Computed values

trigonal SrMn2P2 (space group P-3m1, no. 164) was studied in HSE06 hybrid DFT (remark: doubtful: it relaxed to a cell whose proportions differ from the given one's by over 8%), where its frequency of the lowest Γ-point optical mode (negative values denote imaginary frequencies) equals 114.4 1/cm.

Within MACE-MPA-0 (machine-learned potential), KB3S5 (space group P1) (-1.2% uniaxial strain along [010]) is found to have a frequency of the lowest Γ-point optical mode (negative values denote imaginary frequencies) of 68.83 1/cm.

Experimentally, NaSbTe2 (alloy, Fm-3m) has a thermal conductivity of 0.75 W/(m K) (300 K). Within GGA-PBEsol, NaSbTe2 (space group R-3m) is found to have a frequency of the lowest Γ-point optical mode (negative values denote imaginary frequencies) of 81.00 1/cm, an average lattice thermal conductivity at room temperature of 1.437 W/(m K), a lattice thermal conductivity κ_⊥ (normal to c) at room temperature of 1.657 W/(m K), a c-axis κ_lat at room temperature of 0.996 W/(m K) and a direction-averaged lattice contribution to the thermal conductivity at room temperature with every element isotopically pure of 1.448 W/(m K).

monoclinic SrBi2O4 (space group C2/m, no. 12) (+2% [001] uniaxial strain) was studied in rVV10, where its frequency of the lowest Γ-point optical mode (negative values denote imaginary frequencies) equals 36.21 1/cm.

Within PET-MAD-S 1.6 (machine-learned potential), orthorhombic ordered Ta1.5Nb2.5Au (space group Amm2, no. 38) (external pressure of 8 GPa) is found to have a frequency of the lowest Γ-point optical mode (negative values denote imaginary frequencies) of 30.86 1/cm.

Within GGA-PBEsol, trigonal ordered Ba0.5Sr0.5AgP (space group P-3m1, no. 164) ((0001) in-plane biaxial strain of -3.6%, no out-of-plane cell relaxation) is found to have a frequency of the lowest Γ-point optical mode (negative values denote imaginary frequencies) of 86.72 1/cm.

Within GGA-PBEsol, tetragonal YZr2Al (space group P4/mmm, no. 123) is found to have a frequency of the lowest Γ-point optical mode (negative values denote imaginary frequencies) of 141.9 1/cm, a 300 K lattice-scattering resistivity in the basal plane of 54.38 micro-ohm cm, a phonon-limited resistivity along the c axis at room temperature of 31.52 micro-ohm cm, an electron-phonon coupling parameter of 0.250 and an electron mean free path (EMFP) at room temperature of 6.289 nm.

Within r2SCAN meta-GGA, CaGa2S4 (space group Cccm) is found to have a frequency of the lowest Γ-point optical mode (negative values denote imaginary frequencies) of 58.07 1/cm, an average lattice thermal conductivity at room temperature of 3.130 W/(m K) and a direction-averaged lattice contribution to the thermal conductivity at room temperature with every element isotopically pure of 3.159 W/(m K).

Within r2SCAN meta-GGA, trigonal ordered Sc0.125In0.75Ga0.125N (space group P3m1, no. 156) is found to have a frequency of the lowest Γ-point optical mode (negative values denote imaginary frequencies) of 39.01 1/cm, an average lattice thermal conductivity at room temperature of 43.99 W/(m K), a lattice thermal conductivity κ_⊥ (normal to c) at room temperature of 53.40 W/(m K), a c-axis κ_lat at room temperature of 25.17 W/(m K) and a direction-averaged lattice contribution to the thermal conductivity at room temperature with every element isotopically pure of 44.43 W/(m K).

Within PET-OMat-S (machine-learned potential), rhombohedral In2BiS (space group R-3m, no. 166) is found to have a frequency of the lowest Γ-point optical mode (negative values denote imaginary frequencies) of 53.81 1/cm.

β-Sn (space group I41/amd, no. 141) was studied in DFT-LDA, where its frequency of the lowest Γ-point optical mode (negative values denote imaginary frequencies) equals 48.14 1/cm.

Y2C3N6 (space group C2/m) (-4.5% biaxial strain in the (001) plane) was studied in HSE06 hybrid DFT, where its frequency of the lowest Γ-point optical mode (negative values denote imaginary frequencies) equals 120.2 1/cm.

Within MACE-MPA-0 (machine-learned potential), Zr3SnH (space group Pm-3m) is found to have a frequency of the lowest Γ-point optical mode (negative values denote imaginary frequencies) of 149.6 1/cm.

Within GGA-PBEsol, Ga3AlAs3Sb (space group R3m) (+2.4% shear strain between [0001] and [1-100]) is found to have a frequency of the lowest Γ-point optical mode (negative values denote imaginary frequencies) of 40.09 1/cm.

monoclinic BaTiNb2O8 (space group C2/m, no. 12) was studied in GGA-PBEsol, where its frequency of the lowest Γ-point optical mode (negative values denote imaginary frequencies) equals 27.26 1/cm, its orientationally averaged electronic relative permittivity ε_r,∞ equals 4.122 and its mean long-wavelength refractive index equals 2.030.

orthorhombic Hf2ZrGa3 (space group Cmmm, no. 65) (ε_biax = +2.25% in the (001) plane) was studied in HSE06 hybrid DFT, where its frequency of the lowest Γ-point optical mode (negative values denote imaginary frequencies) equals 104.6 1/cm.

C54 TiGe2 (space group Fddd, no. 70) (-0.5% [001] uniaxial strain) was studied in r2SCAN meta-GGA, where its frequency of the lowest Γ-point optical mode (negative values denote imaginary frequencies) equals 96.45 1/cm.

tetragonal TaNi (space group P4/nmm, no. 129) was studied in EAM (force field), where its frequency of the lowest Γ-point optical mode (negative values denote imaginary frequencies) equals 109.5 1/cm.

hexagonal Sr2NiCuP2 (space group P-6m2, no. 187) was studied in HISS, where its frequency of the lowest Γ-point optical mode (negative values denote imaginary frequencies) equals 95.67 1/cm.

Within EAM (force field), Ti3TaMoAl (space group I4/mmm) (remark: doubtful: it relaxed to a cell whose proportions differ from the given one's by over 8%) is found to have a frequency of the lowest Γ-point optical mode (negative values denote imaginary frequencies) of 88.47 1/cm.

Within r2SCAN meta-GGA, rhombohedral PbBi2TiO6 (space group R3, no. 146) (in the PbBi2ZrO6 lattice) is found to have a frequency of the lowest Γ-point optical mode (negative values denote imaginary frequencies) of 62.88 1/cm.

Within EAM (force field), gamma′-Ni3Al (space group Pm-3m) (+1% uniaxial strain along [001]) is found to have a frequency of the lowest Γ-point optical mode (negative values denote imaginary frequencies) of 213.5 1/cm.

hexagonal LaPtSn (space group P-6m2, no. 187) was studied in HSEsol, where its frequency of the lowest Γ-point optical mode (negative values denote imaginary frequencies) equals 83.46 1/cm.

tetragonal Ta2Mo5 (space group I4/mmm, no. 139) was studied in PET-MAD-S 1.6 (machine-learned potential), where its frequency of the lowest Γ-point optical mode (negative values denote imaginary frequencies) equals 74.76 1/cm.